Sr-Cu compound SrCu (Pm-3m) | PBEsol+D3(BJ) | volume: 23.4 Å³ per atom
Ag2SiO3 (silver metasilicate) (P212121), -0.75% (001) biaxial strain | SevenNet-l3i5 (machine-learned potential) | volume: 14.0 Å³ per atom [experiment: unstrained Ag2SiO3 (P212121): volume = 13.35 Å³/atom (diffraction)]
SiO2 (P21/c), -0.75% biaxial strain in the (100) plane | non-SCC DFTB (tight binding) | volume: 15.1 Å³ per atom [experiment: unstrained SiO2 (P3121): volume = 12.58 Å³/atom (diffraction)]
magnesium mercury zinc selenide MgHgZn3Se5 (Imm2) | HSE06 | volume: 24.9 Å³ per atom
Ba2Zn2Se3S (C2/m) | PBEsol | volume: 33.3 Å³ per atom
ZrN2O6F2 (P-3m1) | SevenNet-0+D3(BJ) (machine-learned potential) | volume: 12.3 Å³ per atom
zirconium nickel silicide ZrNi2Si2 (I4/mmm), -1% (100) biaxial strain | PBEsol | volume: 13.3 Å³ per atom [experiment: unstrained ZrNi2Si2 (I4/mmm): volume = 13.61 Å³/atom (diffraction)]
Ag3ZrSe4 (Fmm2) | PBEsol | volume: 26.3 Å³ per atom
In2Al2NP3 (P3m1) | PBEsol | volume: 20.2 Å³ per atom
Y-Ir-Al compound Y2Ir6Al (C2/m) | SG4 | volume: 17.1 Å³ per atom
Mn-Al compound MnAl3 (P42/mnm), +1.6% (001) biaxial strain | PBEsol | volume: 16.0 Å³ per atom
CoPd3 (Cmmm) | PBEsol | volume: 13.7 Å³ per atom
ZnAc2O4 (I4/mmm), -0.5% biaxial strain in the (001) plane | r2SCAN | volume: 14.8 Å³ per atom
RhPt5 (P4/mmm) | r2SCAN | volume: 15.1 Å³ per atom
Sc-Fe-Al compound Sc2Fe2Al (Immm) | PBEsol | volume: 15.6 Å³ per atom
HgMg4Se2Te3 (R3m), -1.6% [11-20] uniaxial strain | r2SCAN | volume: 30.9 Å³ per atom
Hf3PtS6Se2 (C2/m) | rev-vdW-DF2 | volume: 21.7 Å³ per atom
Rb2CdGeSe4 (I-4) | PET-OMAD-S (machine-learned potential) | volume: 31.5 Å³ per atom
YBr3 (yttrium(III) bromide) (R-3) | LDA | volume: 31.7 Å³ per atom
Ta5Te2 (I4/mmm) | rev-vdW-DF2 | volume: 21.2 Å³ per atom
gold silver silicide Au3Ag4Si (P4/mmm), at 9 GPa | r2SCAN | volume: 16.1 Å³ per atom
Pb2GeMgTe4 (Cmmm) | PET-OMat-S (machine-learned potential) | volume: 31.7 Å³ per atom
Ru-Sn compound Ru7Sn3 (C2/m) | HSE06 | volume: 15.2 Å³ per atom
FePt3Mg2 (P4/mmm) | r2SCAN | volume: 15.1 Å³ per atom